Calculated properties

Ba₄PdSeI₂ (space group P2/m, no. 10) was studied in DFT (r2SCAN), where its electronic density of states near the Fermi level (within about 0.4 eV) equals 0.686 states/eV per atom.

Within PBEsol+D3, BaN₃Cl (space group P2₁/m, no. 11) is found to have an electron effective mass of 1.01 m_0.

Within DFT (r2SCAN), a (101) film of Sr-Ca compound Sr₃Ca₄ (~9 Å thick ({710} of the parent cubic lattice), outermost Ca replaced by La) is found to have a work function φ of 2.6 eV.

the Nb-Ir-Co compound Nb₂IrCo₃ (space group P6₃/mmc, no. 194) was studied in MACE-MPA-0 (machine-learned potential), where its Voigt–Reuss–Hill shear modulus equals 81.30 GPa, its Hill Young's modulus E_H equals 218.6 GPa, its elastic stiffness constant C11 equals 366.3 GPa, its elastic stiffness constant C12 equals 183.1 GPa, its elastic stiffness constant C13 equals 168.1 GPa and its elastic stiffness constant C33 equals 338.9 GPa.

Within hybrid DFT (HSE06), the (100) surface of Ba₂TbNbO₆ (barium terbium niobium oxide) (space group I4/m, no. 87) (8.9 Å thick film) (remark: doubtful: it includes the strain energy of another functional's geometry) is found to have a surface energy σ of 1.0 J/m².

Within rev-vdW-DF2, Al₂S₂Te (space group C2/m, no. 12) is found to have a hole eff. mass (directional harmonic avg.) of 0.358 m_0, a Voigt–Reuss–Hill shear modulus of 16.82 GPa, a Hill Young's modulus E_H of 42.49 GPa, a highest zone-center phonon frequency of the computed cell of 460.4 cm⁻¹ and a ν_VRH of 0.263.

Within MACE-MPA-0 (machine-learned potential), WRu₅Si₄ (tungsten ruthenium silicide) (space group P4/mmm, no. 123) is found to have a Voigt–Reuss–Hill shear modulus of 131.7 GPa, a Hill Young's modulus E_H of 346.7 GPa, an elastic stiffness constant C11 of 545.4 GPa, an elastic stiffness constant C12 of 181.1 GPa, an elastic stiffness constant C13 of 212.8 GPa and an elastic stiffness constant C33 of 520.9 GPa.

IrNiO4 (space group P2/c) was studied in DFT-PBEsol (remark: doubtful), where its bulk modulus B_0 equals 215 GPa.

Measurements on NbS3 (P-1) find a band gap of 1.0 eV (photoconduction edge). Within hybrid DFT (HSE06), triclinic NbS₃ is found to have a theoretical largest eigenvalue gap in the neighborhood of the Fermi level of 1.090 eV and a theoretical gap between the highest occupied and lowest unoccupied levels of 1.090 eV.

Within optB88-vdW, K₂SrCd₂O₄ (potassium strontium cadmium oxide) (space group C2/m, no. 12) is found to have a theoretical largest eigenvalue gap in the neighborhood of the Fermi level of 1.321 eV and a theoretical gap between the highest occupied and lowest unoccupied levels of 1.321 eV.

Within r²SCAN+SOC, gallium at the zinc position (GaZn) in Nb-Ir-Zn compound NbIrZn (space group P6̄2m, no. 189) (1 out of 9) (remark: doubtful: it includes the strain energy of another functional's geometry) is found to have an energy of substitution of -0.7 eV.

Within DFT-PBEsol, ZnNbF6 (space group P312) is found to have an elastic stiffness constant C33 of 103.2 GPa, an elastic stiffness constant C44 of 34.94 GPa, a ν_VRH of 0.296, a polycrystalline longitudinal elastic wave velocity v_l of 4.209 km/s, a S-wave velocity of the polycrystalline material of 2.264 km/s and an elastic-constant Debye temperature T_D of 321.1 K.

Within DFT (r2SCAN), a neutral aluminum-on-gold antisite defect (AlAu) (8-fold site) in Ca-Au-Zn-Al compound Ca₂Au₃Zn₄Al (space group P4̄m2, no. 115) (periodic cell with 30 atoms) is found to have an electronic density of states near the Fermi level (within about 0.4 eV) of 0.399 states/eV per atom.

Within HISS, Pd2In3 (space group P-3m1) (remark: doubtful) is found to have an electronic density of states near the Fermi level (within about 0.4 eV) of 0.263 states/eV per atom.

HfZrSe₃ (hafnium zirconium selenide) (space group R3̄, no. 148) was studied in DFT (r2SCAN), where its electronic density of states near the Fermi level (within about 0.4 eV) equals 0.451 states/eV per atom and its enthalpy of mixing ΔH_mix from the R3̄ end members Hf₂Se₃ and Zr₂Se₃ equals -1.355 meV/atom.

Within DFT (r2SCAN), CuAu₁₁Si₂ (copper gold silicide) (space group Cm, no. 8) (far configuration) is found to have an electronic density of states near the Fermi level (within about 0.4 eV) of 0.301 states/eV per atom and an energy change ΔE on forming the pair from isolated defects of 0.057 eV.